First-principles data

When cubic Ca3AsSb (Pm-3m, #221) (ε_[110] = +1.2%, uniaxial) is calculated with PBEsol, the E(ε) − E(0) is 0.671 meV atom⁻¹ and the σ (uniaxial, tension positive) is 0.598 GPa.

In the lab, unstrained As2Te3 (alpha, monoclinic, C2/m) shows a highest zone-centre phonon of 200 cm⁻¹ (powder, 300 K, Raman spectroscopy). When monoclinic As2Te3 (C2/m, #12) (ε_[100] = -0.8%, uniaxial) is calculated with PBE+D3(BJ) (remark: without LO-TO splitting), the highest Γ-point phonon frequency is 189 1/cm.